MnZnTeO₆ (P4₂nm, tetragonal) was studied in r2SCAN+U, where its formation energy equals -1.5 eV per atom.
Al₂Fe₅Si (I4/mmm, tetragonal) was studied in DFT-r2SCAN, where its maximum on-site magnetic moment equals 2.71 Bohr magnetons, its μ_0M_s equals 0.00 T, its Fermi-level spin polarization magnitude equals 0.00 % and its lowest energy among non-FM spin configurations, referenced to FM equals -17 meV per magnetic atom.
CuGeAsTe (Pca2₁, orthorhombic) was studied in r2SCAN+rVV10, where its D_calc equals 5.87 g/cm3, its energy relative to the most stable decomposition products equals 26 meV/atom and its E_coh equals 3.50 eV per atom.
Within DFT-r2SCAN, Al₂Ga₂SmCa (Imm2, orthorhombic) (remark: 4f moments left out) is found to have a magnetization M of 0.0 Bohr magnetons per atom.
Ga₂BiS₄ (P4/nnc, tetragonal) (temperature: 300, grain: 20, mass of: Bi, mass: 121.8) was studied in Boltzmann equation in r2SCAN+rVV10, with Bi's mass set to 121.8, where its directionally averaged κ_L at room temperature from the r2SCAN phonon BTE with one element's mass altered equals 5.02 W/mK, its largest eigenvalue of κ_lat (r2SCAN, phonon BTE, T = 300 K, one element's mass altered) equals 7.34 W/mK, its minimum over directions of the lattice thermal conductivity κ_l at room temperature from r2SCAN Boltzmann transport with mass substitution on one element equals 3.86 W/mK, its r2SCAN-BTE phonon thermal conductivity anisotropy factor (highest/lowest direction) at room temperature after changing the atomic mass of one element equals 1.90, its κ_lat (avg., isotopically pure, 300 K, r2SCAN-BTE, mass of one element modified) equals 5.10 W/mK and its mean relative phonon linewidth at room temperature (BTE, r2SCAN, one element's mass changed) equals 1.44 %.
V₃Mn₂O₈ (C2/m, monoclinic) was studied in r2SCAN+rVV10, where its maximum on-site magnetic moment equals 4.00 Bohr magnetons, its μ_0M_s equals 0.00 T and its lowest energy among non-FM spin configurations, referenced to FM equals -6 meV per magnetic atom.
Ga₂Si₂O₇ (P2₁/c, monoclinic) was studied in r2SCAN+rVV10, where its D_calc equals 4.28 g/cm3, its energy relative to the most stable decomposition products equals 27 meV/atom and its E_coh equals 5.82 eV per atom.
Within r2SCAN+U, MoVCrO₇ (P-1, triclinic) is found to have a r2SCAN+U BTE phonon MFP at 50% thermal conductivity accumulation at room temperature of 4.8 nm and a four-phonon scattering fraction for heat-carrying modes at room temperature from the Boltzmann transport equation with r2SCAN+U of 31.8 %.
LiIrF6 (R-3) was studied in DFT-r2SCAN, where its maximum on-site magnetic moment equals 0.90 Bohr magnetons and its μ_0M_s equals 0.00 T.
chalcopyrite lithium indium diselenide was studied in Boltzmann equation in r2SCAN+rVV10, where its relative coherence contribution to the lattice thermal conductivity at room temperature (BTE, r2SCAN) equals 1.00 %, its max/min LTC anisotropy at room temperature (DFT-r2SCAN + BTE) equals 1.30, its κ_lat along the lowest-conductivity axis (T = 300 K, BTE, r²SCAN) equals 6.06 W/mK, its average phonon broadening relative to mode frequency at room temperature from the BTE with the r2SCAN functional equals 1.10 % and its direction-averaged lattice contribution to the thermal conductivity at room temperature from Boltzmann transport theory at the r2SCAN level equals 6.67 W/mK. Experiment gives LiInSe2 (Pna21) a thermal conductivity of 4.9 W/(m K) (295 K).
Within DFT-r2SCAN, V₅C₂ (P-1, triclinic) is found to have a D_calc of 5.86 g/cm3, an energy relative to the most stable decomposition products of 48 meV/atom, an E_coh of 5.93 eV per atom and a N(E_F) of 0.58 per eV per atom.
SnPdF₆ (R-3, rhombohedral) (temperature: 300) was studied in DFT-HSE06, where its 4-phonon scattering normalised by total scattering for heat-transporting modes at room temperature (phonon Boltzmann equation, HSE06 hybrid DFT) equals 25.6 % and its phonon mean-free-path at a normalised accumulated thermal conductivity of 0.5 at room temperature (Peierls–Boltzmann equation, HSE06) equals 16.7 nm.
rock-salt thorium mononitride (Fm-3m, cubic) was studied in DFT-PBEsol, where its formation energy equals -1.7 eV per atom. In experiments on it, the formation enthalpy is -391.2 kJ/mol (298 K).
Hf3MnIr2 (P-3m1) was studied in DFT-r2SCAN, where its magnetization M equals 0.0 Bohr magnetons per atom.
spinel manganese ferrite(100) (Fd-3m, cubic) was studied in r2SCAN+U, where its ionization potential equals 5.2 eV.
Within DFT-r2SCAN, Y4O4S3 (Amm2) is found to have a volume per atom of 17 Å³ per atom.
ZnY₂O₄ (Fd-3m, cubic) was studied in r2SCANh, where its formation energy equals -3.1 eV per atom.
Ti₈O₁₃ (R-3, rhombohedral) was studied in TASK, where its theoretical VBM–CBM gap equals 0.2 eV.
The (100) surface of Ta5Ga3 (I4/mcm) was studied in DFT-r2SCAN, where its surface energy σ equals 2.7 J m⁻².
Sr3Ga3Ge2TaO14 (P321) was studied in DFT-HSE06, where its lattice contribution to the thermal conductivity at room temperature, maximum over all directions (Boltzmann transport, HSE06) equals 1.93 W/mK.
Within r2SCAN+DMFT at 600 K with no U on the anions, paramagnetic, from the conductivity under 0.5 eV, HfTi2N3 (Immm) is found to have a DMFT plasma frequency from the optical conductivity below 0.5 eV of 6.72 eV.
Ti₄C₃O (R-3m, rhombohedral) was studied in DFT-r2SCAN, where its r2SCAN resistivity of a square wire of width 8 nm at room temperature, including any spin-orbit correction equals 46.3 uOhm cm, its Drude relaxation time at room temperature (r2SCAN, with any spin-orbit correction) equals 8.9 fs, its phonon contribution to the resistivity at 77 K from Ziman's formula with the r2SCAN functional and any spin-orbit coupling (SOC) correction equals 2.26 uOhm cm, its bare plasma frequency from the r2SCAN functional, after any correction for spin-orbit effects equals 3.78 eV, its r2SCAN phonon-limited temperature coefficient of resistivity α at room temperature with any correction for spin-orbit coupling equals 0.463 % per K and its r2SCAN electrical resistivity anisotropy ratio (max/min, including any SOC correction) equals 2.74.
Dy3GaO6 (Cmc21) was studied in DFT-r2SCAN, where its κ_L along a at room temperature (BTE, r2SCAN) equals 5.65 W/mK, its lattice thermal cond. κ_latt ∥ b (T = 300 K, r2SCAN, Boltzmann eq.) equals 4.91 W/mK, its phonon thermal conductivity along the c axis at room temperature from r2SCAN Boltzmann transport calculations equals 7.29 W/mK, its Λ_50 at room temperature (phonon BTE, r2SCAN) equals 72.6 nm, its direction-averaged phonon thermal conductivity of the isotopically pure crystal at room temperature from the Boltzmann transport equation with r2SCAN equals 5.97 W/mK and its proportion of heat-carrying phonon scattering due to four-phonon interactions in an r2SCAN BTE calculation at room temperature equals 4.8 %.
Within r2SCAN, quasi-harmonic to first order, MAX-phase Ti₂GeC is found to have an α_V/3 at room temperature (r2SCAN) of 8.1 10⁻⁶/K, a mean linear CTE (300–1000 K, r2SCAN) of 9.33 10⁻⁶/K, an average Grüneisen parameter at room temperature (r2SCAN) of 1.58 and an isochoric temperature derivative of pressure at room temperature from r2SCAN of 3.96 MPa/K. Experimentally, Ti2GeC (P63/mmc) has a linear thermal expansion coefficient of 8.6 10⁻⁶/K (211 MAX phase, along c, high-temperature diffraction).